[PBE+D3(BJ)] 4H-SnS2 (P63mc): volume per atom = 23 Å³/atom
[PET-OMat-S (machine-learned potential)] γ-LiFeO₂ (remark: not the ground state): volume per atom = 9 Å³/atom
[PET-OMat-S (machine-learned potential)] Ni2MnGa (I4/mmm): volume per atom = 12 Å³/atom
[SevenNet-0+D3(BJ) (machine-learned potential)] HfGeO₄ (Cmmm): volume per atom = 11 Å³/atom; vs experiment: HfGeO4 (I41/a): volume 10.34 Å³/atom (diffraction)